Crystal; Symmetry; Method; Remark; Result; expt.
TiMnSi; P-62m; r2SCAN; -; "absorptive part of the interband relative permittivity at 0.5 eV 47; absorptive part of the interband relative permittivity at 0.75 eV 40; absorptive part of the interband relative permittivity at 1 eV 31; absorptive part of the interband relative permittivity at 1.25 eV 28; absorptive part of the interband relative permittivity at 1.5 eV 29; absorptive part of the interband relative permittivity at 2 eV 21"; -
Ag₅Sc₂F₁₂; C2/m; HSE06; -; computed minimum direct band gap 1.70 eV; -
SrAu2Br8; I422; r²SCAN+rVV10; -; E(VB) − E(VB−1) 0.00 eV; -
Pd₃AuSn₂; Pmc2₁; r2SCAN; -; "shortest Pd–Sn bond length 2.66 Å; shortest Au–Sn bond length 2.83 Å"; -
MgBe₂H₆; Ibam; r2SCAN; -; "1s-projected electron count per H site in the occupied bands 1.2; DOS-weighted average of E − E_VBM over occupied H 1s states -1.91 eV"; -
Ba₂RhAuGa; P4/nmm; r2SCAN; -; "bare conduction-electron plasma energy Ep 2.35 eV; smallest principal value of unscreened ħω_p 1.52 eV; lowest plasmon energy ħω_pl 9.53 eV; −ε1/ε2 at 633 nm 0.52; solar-weighted absorptance of an optically thick sample 46 %; luminous transmittance of a 10 nm thick film 45 %"; -
In₂(SO₄)₃·5H₂O; P-1; r²SCAN+rVV10; -; mean atomic volume 10.5 Å3/atom; -
Ca₂MgO₃; Immm; r2SCAN; -; "mh* (∥ b) 0.91 m0; effective hole mass along the crystallographic c axis 2.3 m0; effective hole mass parallel to a 2.5 m0"; -
Sr₆YFe(BO₃)₆; R-3; r²SCAN+U shifted to the HSE06 gap; -; "direct absorption edge (α = 1 μm⁻¹) 4.00 eV; computed optical absorption onset relative to Eg 0.14 eV; direct absorption edge (α = 10 μm⁻¹) 4.97 eV; direct absorption coefficient at 589 nm 0.00 per μm; limiting efficiency of a 0.5-micrometre-thick solar cell based on the direct absorption spectrum 0.0 %"; -
K2TiF5; Pnma; r²SCAN+U shifted to the HSE06 gap; -; "direct absorption edge (α = 1 μm⁻¹) 3.39 eV; computed optical absorption onset relative to Eg 0.14 eV; direct absorption edge (α = 10 μm⁻¹) 7.97 eV; direct absorption coefficient at 589 nm 0.00 per μm; limiting efficiency of a 0.5-micrometre-thick solar cell based on the direct absorption spectrum 0.9 %"; -
La₂YCu₂; P4/mbm; r2SCAN; -; E_f -0.09 eV per atom; -
Y₂SnSe; I4₁/amd; r²SCAN+rVV10; -; "average Bader volume per Y atom 16.8 Å³; average Bader volume per Sn atom 40.9 Å³; average Bader volume per Se atom 33.5 Å³"; -
Ba₂NbOS₃; Immm; r2SCAN; -; E_f -2.25 eV per atom; -
SrRh₄P₃; P4/mmm; r2SCAN; -; E_f -0.99 eV per atom; -
Cs₂Pb₂TeS₂; C2/m; r²SCAN+rVV10; -; E_f -0.84 eV per atom; -
CeCrGe₃; P6₃/mmc; r2SCAN; -; "volume-normalised absorption cross-section of a small spherical particle in water over 400–700 nm 11 μm²/μm³; volume-normalised absorption cross-section of a small spherical particle in water over 700–1350 nm 3.4 μm²/μm³"; -
Sc₅Si₂As; I4/mcm; r2SCAN; -; "ρ × λ (worst axis) 36.9 ×10⁻¹⁶ Ω m²; current spin polarization 4 %"; -
Tl₂Cd₂TeO₆; C2/m; r2SCAN; -; "mh* at 2° from [10−1] 0.40 m0; mh* (∥ b) 1.3 m0; mh* at 11° from [101] 3.3 m0"; -
PmYU₂P₄; P2/m; r2SCAN; -; net magnetic moment excluding 4f moments 0.00 μB per formula unit; -
alpha-CsPbCl₃; -; r²SCAN+rVV10; -; "mean atoms-in-molecules (AIM) charge on Cs 0.90 e; mean atoms-in-molecules (AIM) charge on Pb 1.32 e; mean atoms-in-molecules (AIM) charge on Cl -0.74 e"; -
C₁₀H₁₀CdCl₂N₂; P2₁/c; r²SCAN+rVV10; -; "average Bader volume per N atom 13.6 Å³; average Bader volume per H atom 6.2 Å³; average Bader volume per Cd atom 15.4 Å³; average Bader volume per C atom 11.1 Å³; average Bader volume per Cl atom 31.4 Å³"; -
CdV₂O₄; I4₁/a; r²SCAN+U; -; "shear modulus 49.8 GPa; Young's modulus of elasticity 136 GPa; Poisson's ratio ν 0.37; density ρ 5.59 g cm⁻³; bulk modulus 173 GPa; A^U 0.84"; CdV2O4 (Fd-3m): density = 5500 kg/m³
Gd₃YV₄O₁₆; C222; r2SCAN; -; "distance to the convex hull 1 meV atom⁻¹; cohesive energy Ec 6.61 eV per atom; density ρ 5.18 g cm⁻³"; -
Cu₂ZrSe₂S; C2/m; r2SCAN; -; "zz component of the Zr electric-field-gradient tensor in its principal axis system -4.63 ×10²¹ V/m²; ηQ(Zr) 0.32; magnitude of the Zr quadrupole coupling constant 19.7 MHz; highest-frequency Zr NQR line 5.80 MHz; zz component of the S electric-field-gradient tensor in its principal axis system -4.93 ×10²¹ V/m²; ηQ(S) 0.59"; -
brownmillerite Ba₂In₂O₅; -; GW (G0W0 from r²SCAN); -; "computed minimum direct band gap 2.57 eV; Z factor at the valence band edge 0.77; renormalisation factor Z at the conduction-band minimum 0.83; computed band gap in the presence of spin-orbit coupling 2.57 eV; computed SOC-corrected minimum direct gap 2.57 eV"; optical gap = 2.94 eV (at an unstated temperature, by diffuse reflectance spectroscopy, on a polycrystal)
NbCrFe; Imma; r2SCAN; -; "volume dependence of the magnetic moment, ∂ln m/∂ln V 2.43; bulk modulus 185 GPa"; -
NbWB₂; Pmc2₁; r2SCAN; metallic, and in good metals electrons carry most of the heat; "electronic thermal conductivity LσT at 300 K (Wiedemann–Franz) 36 W/m-K; ratio of bulk modulus to shear modulus 1.60; speed of sound (longitudinal) 7.10 km s⁻¹; transverse acoustic velocity 4.15 km s⁻¹; Debye-averaged speed of sound 4.60 km s⁻¹; T_Debye 619 K; minimum phonon thermal conductivity 1.7 W/m-K"; -
Ca₅AgAl₂; I4/mcm; r2SCAN; -; "width of the photon-energy range with hyperbolic dispersion 0.00 eV; interband ε2 averaged over 800–2500 nm 37"; -
Y₅Ni₁₉; R-3m; r2SCAN; -; "4d-projected electron count per Y site in the occupied bands 2.3; normalized first moment of the occupied Y 4d projected density of states about EF -2.74 eV; 3d-projected electron count per Ni site in the occupied bands 8.8; normalized first moment of the occupied Ni 3d projected density of states about EF -1.98 eV"; -
C₁₈H₁₄F₂N₂Si; P-1; r²SCAN+rVV10 shifted to the HSE06 gap; -; "refractive index for 589 nm light polarised at an angle of 43° to the a-axis 1.69; n(589 nm) at 50° from the b axis 1.83; refractive index n for 589 nm light polarised at 40° to the c axis 2.42"; -
Mg₂P₂Se₆; C2/m; r²SCAN+rVV10; -; "hole DOS effective mass 1.8 m0; Nv at 300 K 5.9e+19 per cm³; E(VB) − E(VB−1) 0.34 eV"; -
PbAl₂I₂Br₆; C2/m; r²SCAN+rVV10; -; "distance to the convex hull 30 meV atom⁻¹; cohesive energy Ec 3.11 eV per atom; density ρ 4.18 g cm⁻³; spin-orbit-corrected formation energy per atom -1.043 eV per atom"; -